Simulation summary

compound; symmetry; system; functional; calculated min. direct gap [eV]; measured
CaZn₂P₂; No. 164; under uniaxial strain of -2% in the [0001] direction; PBEsol+D3(BJ); 0.917; -
In₂SbCl; -; atomically thin sheet; HSE06; 1.813; -
Sc₂LaAlO₆; No. 146; -; PBEsol0; 6.593; -
TiGe2O6; C2; -; r2SCAN; 4.789; -
cubic BaZrO3; Pm-3m; +2.25% uniaxial strain along [001]; r2SCAN; 3.874; unstrained BaZrO3 (cubic perovskite, Pm-3m): smallest direct gap 5.3 eV (Gamma-Gamma)
anatase titanium dioxide; -; (001)-plane biaxial strain: +2%; r2SCAN; 2.713; unstrained TiO2 (anatase, I41/amd): smallest direct gap 3.5 eV
cubic barium disilicide; No. 213; -; r2SCAN; 0.181; BaSi2 (Pnma): smallest direct gap 1.39 eV (film, 500 nm, 295 K, direct absorption edge from photocurrent spectrum)
HfO2; P42/nmc; +2% uniaxial strain along [001]; HSE06@PBE; 6.531; unstrained HfO2 (monoclinic, P21/c): smallest direct gap 5.61 eV (powder, 300 K, diffuse reflectance)
ordered Ga₀.₂₅Al₀.₇₅N; No. 115; under 10 GPa pressure; HSE06@PBE; 4.671; Ga0.25Al0.75N (alloy, P63mc): band gap 5.2 eV (film, doped, 295 K, photoluminescence)
alpha-quartz GeO2; P3121; -; PBEsol; 3.235; band gap 6.6 eV (hexagonal, quartz type)
LiSrZrNbO₆; No. 216; -; LAK; 2.984; -
cubic perovskite strontium titanate; -; under 4.5 GPa pressure; PBE; 2.275; SrTiO3 (cubic perovskite, Pm-3m) at ambient pressure: smallest direct gap 3.77 eV (single crystal, 300 K, spectroscopic ellipsometry)